Calculated properties

PET-MAD-S 1.6 (machine-learned potential) run on ScZr2N (Cmmm) finished: V/N = 18 Å3/atom
PET-MAD-S 1.6 (machine-learned potential) run on LiInAs (P-3m1) finished: V/N = 23 Å3/atom
DFT (LDA) run on InAl2PAs2 (I-4m2), at 1 GPa finished: V/N = 23 Å3/atom
DFT-r2SCAN run on RhAsSe (P2_13) finished: V/N = 18 Å3/atom
vdW-DF3-opt2 run on Ni2CuIn (P4/mmm) finished: V/N = 13 Å3/atom
B1WC run on KNaCuAs (Ama2) finished: V/N = 24 Å3/atom
DFT-HSE06 run on InAlP2 (P3m1), at 4 GPa finished: V/N = 22 Å3/atom
vdW-DF3-opt1 run on Hf3Ti3In2 (C222) finished: V/N = 19 Å3/atom
rev-vdW-DF2 run on Cd5ZnSe3STe2 (Cm) finished: V/N = 30 Å3/atom
DFT-r2SCAN run on Ca2PI (P-3m1) finished: V/N = 31 Å3/atom; vs experiment: Ca2PI (R-3m): volume = 29.75 Å³/atom (diffraction)
rVV10 run on HfZrTiTeS5 (P1) finished: V/N = 24 Å3/atom
MACE-MPA-0 (machine-learned potential) run on Ag5Cu (Pmmm) finished: V/N = 17 Å3/atom
r2SCAN+D3(BJ) run on Na2TlNbO4 (I-42m), -2% biaxial strain in the (001) plane finished: V/N = 16 Å3/atom
DFT-r2SCAN run on ZnTiF6 (Fm-3m), +3% biaxial strain in the (001) plane finished: V/N = 15 Å3/atom
mBEEF run on GaAlP2 (P-4m2) finished: V/N = 20 Å3/atom
r2SCAN-L run on Mg4RhCu (P4/mmm) finished: V/N = 17 Å3/atom
r2SCAN+SOC run on Si4CGe3 (Amm2) finished: V/N = 18 Å3/atom
r2SCAN+D4+SOC run on Cd4STe3 (I-42m) finished: V/N = 32 Å3/atom
DFT-PBEsol run on VRh3 (P6_3/mmc) finished: V/N = 13 Å3/atom; vs experiment: VRh3 (Pm-3m): volume = 13.55 Å³/atom (diffraction)
r2SCAN+rVV10 run on CoNiCu4 (P4/mmm) finished: V/N = 11 Å3/atom
PBEsol+D3(BJ) run on titanium(II) selenide (TiSe) (P6_3/mmc), under uniaxial strain of +0.5% in the [0001] direction finished: V/N = 16 Å3/atom; vs experiment: unstrained TiSe (P63/mmc): volume = 17.06 Å³/atom (diffraction)
DFT-HSE06 run on Sc2Te (I4/mmm), +3% (001) biaxial strain finished: V/N = 23 Å3/atom
DFT-r2SCAN run on β-cristobalite silicon(IV) oxide (I-42d), under uniaxial strain of +2% in the [110] direction finished: V/N = 15 Å3/atom; vs experiment: unstrained SiO2 (P3221): volume = 12.57 Å³/atom (diffraction)
PET-MAD-S 1.6 (machine-learned potential) run on Na2HgF5 (P4/mmm) finished: V/N = 18 Å3/atom
DFT-PBEsol run on Mg3Y (Pm-3m) finished: V/N = 25 Å3/atom
DFT (LDA) run on Cu2As (Fm-3m) finished: V/N = 14 Å3/atom; vs experiment: Cu2As (P4/nmm): volume = 14.21 Å³/atom (diffraction)
DFT-HSE06 run on AISe (AgInSe2) (R-3m), +0.75% (11-20) biaxial strain finished: V/N = 23 Å3/atom; vs experiment: unstrained AgInSe2 (I-42d): volume = 27.27 Å³/atom (diffraction)
DFT-r2SCAN run on CaGa3Ge (Cm) finished: V/N = 21 Å3/atom
DFT-PBEsol run on ScHfMo4 (F-43m) finished: V/N = 18 Å3/atom
SevenNet-l3i5 (machine-learned potential) run on lanthanum sulfochloride (LaSCl) (Pnma) finished: V/N = 24 Å3/atom; vs experiment: LaSCl (Pbcm): volume = 28.01 Å³/atom (diffraction)
PET-OMat-S (machine-learned potential) run on Pt2AgGa2 (P-3m1) finished: V/N = 18 Å3/atom
DFT-r2SCAN run on Ca2Rh (Fm-3m) finished: V/N = 27 Å3/atom